Simulation summary

| crystal | space group | measured | functional | remark | result |
|---|---|---|---|---|---|
| Al$_{11}$Ti$_5$ | P4mm | - | BEEF-vdW | - | atomic volume 15.8 Å^3/atom |
| CO$_2$ | P4$_2$/mnm | CO2 (Pa-3): bulk modulus = 8 GPa (from measured speeds of sound) | rVV10 | - | bulk modulus K 10 GPa |
| GeSn$_5$Y$_4$ | C2/m | - | r2SCAN meta-GGA | - | average distance from the Sn site to its first coordination shell 3.147 Å |
| Ge$_4$Mn$_2$Sc | I4/mmm | - | DFT (PBEsol) | - | atomic volume 15.3 Å^3/atom |
| FeIr$_2$NiTa$_2$Zn$_2$ | P-4m2 | - | PET-OMat-S (machine-learned potential) | - | isotropic shear modulus μ (Hill approximation) 61.34 GPa; VRH-averaged elastic modulus E 168.1 GPa; elastic stiffness c11 270.7 GPa; elastic stiffness c12 153.9 GPa; elastic stiffness c13 216.2 GPa; elastic stiffness c33 259.1 GPa |
| Cl$_6$Cs$_2$KV | Fm-3m | - | r2SCAN meta-GGA | - | spin polarization around the Fermi energy 100 %; maximum atom-resolved spin moment 1.911 μ_B |
| SrAgSn | P-6m2 | - | DFT-LDA | - | atomic volume 25.5 Å^3/atom |
| HgS$_4$TeZn$_4$ | Cm | - | MACE-MPA-0 (machine-learned potential) | without LO-TO splitting | top zone-centre optical mode 290 cm⁻¹ |